Simulation summary

HSEsol predicts that a (11-20)-oriented AlInAs2 surface in P3m1 (6.2 Å thick layer) has an electron affinity of 4.25 eV.

DFT-PBE gives a neutral missing O atom (12-fold site) in YLaO3 in P3m1 (supercell size: 30 atoms, reference: pure elements) a formation energy of 6.14 eV.

rSCAN gives BaWO4 in C2/c a theoretical widest gap near the Fermi level of 5.059 eV and a theoretical gap between filled and empty levels of 5.059 eV.

DFT (r2SCAN) predicts that a two-dimensional crystal of WSSe in P-3m1 (number of layers: 3) has a theoretical smallest direct gap of 1.787 eV. As measured, WSSe (alloy, P63/mmc) has an optical gap of 1.77 eV (1 layer, micro-photoluminescence peak).

r²SCAN+D3(BJ) predicts that ZrHf3TeS4Se3 in Cm has a formation energy of -1.65 eV per atom.

vdW-DF2 predicts that Sn2Ag2Sr in I4/mmm has a density of states within about 0.2 eV of the Fermi level of 0.411 states/eV per atom.

DFT-PBEsol predicts that SnGe in R-3m (remark: doubtful) has a density of states within about 0.2 eV of the Fermi level of 0.068 states/eV per atom.

DFT-PBE predicts that Mo5Nb3N8 in Pmm2 has a density of states within about 0.4 eV of the Fermi level of 0.339 states/eV per atom.

DFT (r2SCAN) predicts that a two-dimensional crystal of GaS in R-3m (thickness 1 layer) (remark: doubtful: it includes the strain energy of another functional's geometry) has a formation energy of -0.78 eV per atom.

DFT-PBE predicts that Sc2PCl3 in P4/mmm has a density of states within about 0.4 eV of the Fermi level of 0.296 states/eV per atom.

DFT (r2SCAN) gives a two-dimensional crystal of MoSSe an electron affinity of 4.17 eV.

DFT-PBEsol predicts that a (010)-oriented NiPdSi surface in Amm2 (16.9 Å thick layer) has a mean distance to the nearest neighbour of 2.326 Å, a distance between the film's outermost nuclei of 14.87 Å and a shortest distance between two atoms of 2.232 Å.